Compound & Symmetry & Case & Functional & Remark & Result & experimental value \\
\hline
zinc orthosilicate-V & - & - & rev-vdW-DF2 & - & computed maximum gap around the Fermi energy 2.369 eV; computed energy of the lowest unoccupied state relative to the highest occupied state 2.369 eV & Zn2SiO4 (willemite, R-3): band gap = 5.4 eV \\
tetragonal MgHg$_{2}$Zn$_{2}$Se$_{5}$ & I$\bar{4}$m2 & Cu atom occupying a Zn lattice site, substituted fraction x = 1/10 & DFT-r2SCAN & - & computed maximum gap around the Fermi energy 0.653 eV; computed energy of the lowest unoccupied state relative to the highest occupied state 0.000 eV & - \\
open-framework elemental silicon (Si24) & - & substitutional W impurity (site 2 of 3), substituted fraction x = 1/36 & DFT-HSE06 & - & computed maximum gap around the Fermi energy 0.965 eV; computed energy of the lowest unoccupied state relative to the highest occupied state 0.965 eV; net magnetic moment of the simulation cell (spin only) 2 μ_B; largest local spin magnetic moment μ$_{spin}$ 1.271 μ_B & undoped Si (Si24, orthorhombic, Cmcm): band gap = 1.3 eV (direct, approximate value) \\
monoclinic CsNaHgTe$_{2}$ & C2/m & S atom occupying a Te lattice site, substituted fraction x = 1/12 & HISS & - & computed maximum gap around the Fermi energy 2.813 eV; computed energy of the lowest unoccupied state relative to the highest occupied state 2.813 eV & - \\
rhombohedral CdZn$_{6}$Te$_{7}$ & R3m & - & DFT-HSE06 & - & computed maximum gap around the Fermi energy 1.911 eV; computed energy of the lowest unoccupied state relative to the highest occupied state 1.911 eV & - \\
tetragonal Zn$_{2}$SnSiN$_{4}$ & I$\bar{4}$ & - & mTASK & - & computed maximum gap around the Fermi energy 2.355 eV; computed energy of the lowest unoccupied state relative to the highest occupied state 2.355 eV & - \\
orthorhombic Rb$_{2}$SnSb$_{2}$ & Ibam & neutral Sn vacancy, 30 atoms/cell & HISS & - & computed maximum gap around the Fermi energy 0.931 eV; computed energy of the lowest unoccupied state relative to the highest occupied state 0.931 eV & - \\
trigonal ordered Cd$_{0.75}$Zn$_{0.25}$S & P3m1 & Ga atom occupying a Zn lattice site (site 1 of 2), substituted fraction x = 1/6 & BEEF-vdW & - & computed maximum gap around the Fermi energy 1.013 eV; computed energy of the lowest unoccupied state relative to the highest occupied state 0.000 eV & - \\
tetragonal Rb$_{2}$ZnGeSe$_{4}$ & I$\bar{4}$2m & - & DFT-r2SCAN & - & computed maximum gap around the Fermi energy 2.123 eV; computed energy of the lowest unoccupied state relative to the highest occupied state 2.123 eV & - \\
monoclinic Ga$_{5}$AlAsSb$_{5}$ & Pm & B atom occupying a Ga lattice site (site 5 of 5), substituted fraction x = 1/20 & DFT-HSE06 & - & computed maximum gap around the Fermi energy 0.410 eV; computed energy of the lowest unoccupied state relative to the highest occupied state 0.410 eV & - \\
tetragonal strontium hafnium oxide & I4/mcm & Sc atom occupying a Sr lattice site, substituted fraction x = 1/6 & DFT-HSE06 & doubtful: the cell's symmetry or starting geometry may have kept it from a lower structure & computed maximum gap around the Fermi energy 4.164 eV; computed energy of the lowest unoccupied state relative to the highest occupied state 1.455 eV & undoped SrHfO3 (cubic perovskite, Pm-3m): band gap = 6.1 eV \\
monoclinic K$_{2}$SrCd$_{2}$O$_{4}$ & C2/m & neutral Sr on the Cd site, 27 atoms/cell & DD-r²SCANH & - & computed maximum gap around the Fermi energy 3.842 eV; computed energy of the lowest unoccupied state relative to the highest occupied state 3.842 eV & - \\
rhombohedral Cd$_{6}$HgTe$_{7}$ & R3m & - & revTPSS & - & computed maximum gap around the Fermi energy 0.467 eV; computed energy of the lowest unoccupied state relative to the highest occupied state 0.467 eV & - \\
trigonal MgZn$_{2}$O$_{3}$ & P3m1 & Ag atom occupying a Zn lattice site (site 4 of 4), substituted fraction x = 1/16 & DFT-HSE06 & - & computed maximum gap around the Fermi energy 1.814 eV; computed energy of the lowest unoccupied state relative to the highest occupied state 0.000 eV; net magnetic moment of the simulation cell (spin only) 1 μ_B; largest local spin magnetic moment μ$_{spin}$ 0.274 μ_B & MgZn2O3 (alloy, P63mc): band gap = 3.99 eV (film, optical transmission) \\
trigonal La$_{2}$S$_{2}$Po & P$\bar{3}$m1 & - & r²SCAN0 & - & computed maximum gap around the Fermi energy 3.223 eV; computed energy of the lowest unoccupied state relative to the highest occupied state 3.223 eV & - \\
monoclinic Hg$_{3}$SSe$_{2}$ & Cc & - & HISS & - & computed maximum gap around the Fermi energy 0.352 eV; computed energy of the lowest unoccupied state relative to the highest occupied state 0.352 eV & - \\
rhombohedral SrPdBi$_{2}$O$_{6}$ & R3 & - & DFT (LDA) & - & computed maximum gap around the Fermi energy 0.916 eV; computed energy of the lowest unoccupied state relative to the highest occupied state 0.916 eV & - \\
MgPbSSe & P2/m & neutral Mg-on-Pb antisite (next to 2 S and 4 Se), 32-atom cell & MGGAC & - & computed maximum gap around the Fermi energy 1.538 eV; computed energy of the lowest unoccupied state relative to the highest occupied state 1.538 eV & - \\
K3H2GeNO3 & P-1 & neutral N vacancy, 40-atom cell & PBEsol0 & - & computed maximum gap around the Fermi energy 4.211 eV; computed energy of the lowest unoccupied state relative to the highest occupied state 1.055 eV; net magnetic moment of the simulation cell (spin only) 1 μ_B; largest local spin magnetic moment μ$_{spin}$ 0.033 μ_B & - \\
monoclinic ordered Sn$_{0.25}$Ge$_{0.75}$Te & Pm & neutral Sn vacancy, 32 atoms/cell & DFT-HSE06 & - & computed maximum gap around the Fermi energy 0.693 eV; computed energy of the lowest unoccupied state relative to the highest occupied state 0.000 eV & - \\
rhombohedral InSbSnS & R3m & - & DFT-HSE06 & - & computed maximum gap around the Fermi energy 0.210 eV; computed energy of the lowest unoccupied state relative to the highest occupied state 0.210 eV & - \\
tetragonal Zn$_{4}$SnGeO$_{8}$ & I$\bar{4}$m2 & Al atom occupying a Zn lattice site, substituted fraction x = 1/8 & DFT-HSE06 & - & computed maximum gap around the Fermi energy 2.287 eV; computed energy of the lowest unoccupied state relative to the highest occupied state 0.000 eV & - \\
tetragonal ordered Mg$_{0.5}$Zn$_{0.5}$O & I$\bar{4}$2d & Li atom occupying a Zn lattice site, +0.75% equibiaxial strain parallel to (001), Li doping level 12.5% & r²SCANh & doubtful: the moment doesn't fit the electron count, so bands are partly filled on this k-mesh & computed maximum gap around the Fermi energy 3.368 eV; computed energy of the lowest unoccupied state relative to the highest occupied state 0.000 eV; net magnetic moment of the simulation cell (spin only) 0.737 μ_B; largest local spin magnetic moment μ$_{spin}$ 0.106 μ_B & Mg0.5Zn0.5O (alloy): band gap = 4.5 eV (film) \\
monoclinic Na$_{4}$FeO$_{3}$ & Cc & neutral Na vacancy (site 4 of 4), 32 atoms/cell & DFT-HSE06 & doubtful: the run may have ended in a false, metastable or unconverged electronic or spin state & computed maximum gap around the Fermi energy 0.629 eV; computed energy of the lowest unoccupied state relative to the highest occupied state 0.629 eV; net magnetic moment of the simulation cell (spin only) 15 μ_B & - \\